{"formula": "Ba₂LaAg₃O₇", "sg": "#47", "xc": "GGA-PBE", "theoretical density [g/cm3]": 6.592, "nearest-neighbor distance averaged over all atoms [Å]": 2.243, "unit-cell edge length a [Å]": 4.040, "b [Å]": 4.241, "lattice parameter c [Å]": 12.49, "mean radius of the first coordination shell around the silver site [Å]": 2.132}
{"formula": "GeSi5C6", "sg": "P3m1", "case": "at 2 GPa", "xc": "GGA-PBE", "remark": "doubtful: the differences between the cells may be largely numerical noise or rounding", "electron effective mass m* [mₑ]": 0.44}
{"formula": "MgCu2SiO4", "sg": "P-3m1", "case": "at 6 GPa", "xc": "GGA-PBE", "unit-cell edge length a [Å]": 2.900, "lattice parameter c [Å]": 11.58, "theoretical density [g/cm3]": 4.796, "nearest-neighbor distance averaged over all atoms [Å]": 1.841, "shortest Mg nearest-neighbour distance [Å]": 2.009, "d_max from Mg to its first coordination shell [Å]": 2.009}
{"formula": "TiWAl2", "sg": "Pmmm", "xc": "GGA-PBEsol", "D(E) averaged from about 0.2 eV below to about 0.2 eV above EF [states/eV per atom]": 0.521, "mean Fermi velocity ⟨vF⟩ [10⁵ m/s]": 4.190}
{"formula": "Ag₂In₃", "sg": "#12", "case": "pressurized to 1 GPa", "xc": "r²SCAN", "V/N [Å³/atom]": 21}
{"formula": "HfNbCN", "sg": "P4/mmm", "xc": "PBE+rVV10L", "D(E) averaged from about 0.2 eV below to about 0.2 eV above EF [states/eV per atom]": 0.370, "mean Fermi velocity ⟨vF⟩ [10⁵ m/s]": 7.609}
{"formula": "W₂MoO₉", "sg": "#65", "xc": "PET-OMat-S (machine-learned potential)", "V/N [Å³/atom]": 14}
{"formula": "PtNiCu₂", "sg": "#12", "case": "biaxial ε∥ = +1.5%, (010) plane", "xc": "GGA-PBE", "unit-cell edge length a [Å]": 8.801, "b [Å]": 2.645, "lattice parameter c [Å]": 4.532, "theoretical density [g/cm3]": 12.23, "nearest-neighbor distance averaged over all atoms [Å]": 2.585, "shortest Ni nearest-neighbour distance [Å]": 2.589}
{"formula": "wurtzite AlN", "sg": "#186", "case": "[0001], [11̄00] shear strain component = +2.25%", "xc": "GGA-PBEsol", "strain energy [meV/atom]": 1.843, "shear stress τ [GPa]": 2.509}
{"formula": "Ti3Ta2Nb2N7", "sg": "R3m", "xc": "rSCAN", "computed bandgap energy [eV]": 0.0}
{"formula": "MoReSe₄", "case": "freestanding sheet", "xc": "GGA-PBE", "nearest-neighbor distance averaged over all atoms [Å]": 2.525, "separation of the outermost nuclei along the surface normal [Å]": 3.575, "unit-cell edge length a [Å]": 3.251, "b [Å]": 5.788, "Se-site bond length averaged over the 3 nearest neighbours [Å]": 2.549}
{"formula": "ordered Ge₀.₂₅Si₀.₇₅O₂", "sg": "#12", "case": "+2% strain along the [001] axis, no transverse cell relaxation", "xc": "r²SCAN", "electron effective mass m* [mₑ]": 0.46}
{"formula": "Cu₄BiAs₃S₄", "sg": "#6", "xc": "GGA-PBEsol", "shortest As nearest-neighbour distance [Å]": 2.284, "d_max from As to its first coordination shell [Å]": 2.543}
{"formula": "In3AlO6", "sg": "R3", "case": "-1.2% biaxial strain in the (0001) plane", "xc": "GGA-PBEsol", "strain energy [meV/atom]": 3.930, "average in-plane stress (tensile positive) [GPa]": -4.599}
{"formula": "wurtzite BN", "case": "uniaxial [0001] strain of +1%", "lab value": "unstrained BN (F-43m): volume 5.91 Å³/atom (diffraction)", "xc": "non-SCC DFTB (tight binding)", "V/N [Å³/atom]": 6}
{"formula": "ReSSe", "sg": "#164", "xc": "PBE+D3(BJ)", "E_form [eV per atom]": -0.3}
{"formula": "La₂LuAlO₆", "sg": "#148", "xc": "SevenNet-l3i5 (machine-learned potential)", "minimum optical phonon frequency ω_min at the Γ point (imaginary modes negative) [cm⁻¹]": 65.84}
{"formula": "TiMoGe₂Si₂", "sg": "#5", "xc": "PET-OMAD-S (machine-learned potential)", "minimum optical phonon frequency ω_min at the Γ point (imaginary modes negative) [cm⁻¹]": 137.7}
{"formula": "cubic SrZrO₃", "case": "pressurized to 7.5 GPa", "xc": "GGA-PBEsol", "electron effective mass m* [mₑ]": 0.46}
{"formula": "ordered W₀.₅Mo₀.₅Ru₃", "sg": "#187", "case": "biaxial ε∥ = +3%, (0001) plane", "xc": "PET-OMat-S (machine-learned potential)", "V/N [Å³/atom]": 15}
{"formula": "PbGe₂C", "sg": "#156", "case": "biaxial ε∥ = -3%, (0001) plane", "xc": "rev-vdW-DF2", "remark": "doubtful", "strain energy [meV/atom]": 24.96}
{"formula": "WO₂Se", "sg": "#123", "xc": "GGA-PBE", "theoretical density [g/cm3]": 6.657, "nearest-neighbor distance averaged over all atoms [Å]": 2.062, "unit-cell edge length a [Å]": 3.811, "lattice parameter c [Å]": 5.064, "Se-site bond length averaged over the 2 nearest neighbours [Å]": 2.532}
{"formula": "BiSb₃Se₃Te₃", "sg": "#8", "xc": "PBE+D3(BJ)", "E_form [eV per atom]": -0.2}
{"formula": "ordered PbTe₀.₅S₀.₅", "sg": "#74", "xc": "PET-MAD-S 1.6 (machine-learned potential)", "E_form [eV per atom]": -0.4}
{"formula": "ordered HgSe₀.₅Te₀.₅", "sg": "#156", "xc": "GGA-PBE", "theoretical density [g/cm3]": 7.437, "nearest-neighbor distance averaged over all atoms [Å]": 2.759, "unit-cell edge length a [Å]": 4.573, "lattice parameter c [Å]": 7.493, "closest interatomic contact involving mercury [Å]": 2.710}
{"formula": "CaBe2Ge2-type SrPt₂As₂", "case": "ε_biax = -2.4% in the (100) plane, all other strains zero", "lab value": "unstrained SrPt2As2 (CaBe2Ge2 type, P4/nmm): band gap 0 eV (a metal, no gap)", "xc": "GGA-PBEsol", "computed bandgap energy [eV]": 0.0}
{"formula": "ordered In₀.₅Al₀.₅N", "sg": "#156", "case": "pressurized to 1.5 GPa", "xc": "GGA-PBE", "remark": "without LO-TO splitting", "highest phonon wavenumber at q = 0 (without LO–TO splitting) [cm⁻¹]": 701}
{"formula": "L10 NiFe", "lab value": "Fe0.5Ni0.5 (alloy, Fm-3m): saturation moment per atom 1.65 μB (magnetisation)", "xc": "LDA (VWN)", "magnetic moment [μB per atom]": 1.6}
{"formula": "ordered Ba₀.₅Sr₀.₅Hf₀.₅Ti₀.₅O₃", "sg": "#8", "case": "+2% strain along the [001] axis, no transverse cell relaxation", "xc": "GGA-PBE", "remark": "doubtful: the reference from which the result counts may be unsound", "strain energy [meV/atom]": 4.176}
{"formula": "ordered LiTa₀.₅Nb₀.₅O₃", "sg": "#146", "case": "uniaxial [0001] strain of +1%", "xc": "GGA-PBEsol", "unit-cell edge length a [Å]": 5.123, "lattice parameter c [Å]": 13.93, "theoretical density [g/cm3]": 6.036, "nearest-neighbor distance averaged over all atoms [Å]": 1.931, "shortest Nb nearest-neighbour distance [Å]": 1.897, "d_max from Nb to its first coordination shell [Å]": 2.093}
{"formula": "ordered Cd₀.₅Mg₀.₅Te", "sg": "#156", "case": "biaxial ε∥ = +0.8%, (0001) plane", "xc": "PET-MAD-S 1.6 (machine-learned potential)", "V/N [Å³/atom]": 35}
{"formula": "TiSn₃O₈", "sg": "#71", "case": "uniaxial [100] strain of -1.5%", "xc": "GGA-PBE", "strain energy [meV/atom]": 2.599, "uniaxial stress (+ tensile, − compressive) [GPa]": -4.636}